Compound; Space group; Theory; Estimated ΔE_Stokes(Ce³⁺) [eV]; est. emission FWHM per band (Ce³⁺ doublet, 300 K) [meV]
NaBa2La(CN2)4; P422, no. 89; an estimate of Ce³⁺'s light (PBEsol ΔSCF and a learned potential's force constants); 0.45; 284
gadolinium gallium oxide (Gd3GaO6); Cmc21, no. 36; an estimate of Ce³⁺'s light (r2SCAN+U ΔSCF and a learned potential's force constants); 0.46; 284